Simulation summary

At the r2SCAN, Reuss's bound at 300 K level, Rb₄OBr₂ [No. 139] shows a r2SCAN-calculated K_Reuss at 300 K of 13 GPa.
At the r2SCAN, Reuss's bound at 300 K level, TaRe [No. 221] shows a r2SCAN-calculated K_Reuss at 300 K of 292 GPa.
According to r2SCAN, Reuss's bound at 300 K, HoPd₂Pb [No. 225] has a r2SCAN-calculated K_Reuss at 300 K of 99.5 GPa.
According to r2SCAN, Reuss's bound at 300 K, WAlB [No. 63] has a r2SCAN-calculated K_Reuss at 300 K of 234.4 GPa.
At the r2SCAN+rVV10, Reuss's bound at 300 K level, rock-salt LaSb [Fm-3m] shows a r2SCAN-calculated K_Reuss at 300 K of 55 GPa. Experiment gives it a bulk modulus of 71.5 GPa (powder, high-pressure X-ray diffraction).
According to r2SCAN, Reuss's bound at 300 K, monoclinic AlNbO₄ has a r2SCAN-calculated K_Reuss at 300 K of 187 GPa.
According to r2SCAN, Reuss's bound at 300 K, BaEu2SiO5 [I4/mcm] has a r2SCAN-calculated K_Reuss at 300 K of 89.3 GPa.
At the r2SCAN, Reuss's bound at 300 K level, DyWB4 [Pbam] shows a r2SCAN-calculated K_Reuss at 300 K of 224.6 GPa.
At the r2SCAN, Reuss's bound at 300 K level, inverse Heusler Fe2CoSi [F-43m] shows a r2SCAN-calculated K_Reuss at 300 K of 203.3 GPa.
At the r2SCAN, Reuss's bound at 300 K level, Nd₃Gd(BO₃)₄ [No. 6] shows a r2SCAN-calculated K_Reuss at 300 K of 114.5 GPa.
At the r2SCAN, Reuss's bound at 300 K level, Mo₄Ni₃Al₅B₄ [No. 47] shows a r2SCAN-calculated K_Reuss at 300 K of 204.3 GPa.
At the r2SCAN, Reuss's bound at 300 K level, La₄Ge₃ [No. 220] shows a r2SCAN-calculated K_Reuss at 300 K of 50 GPa.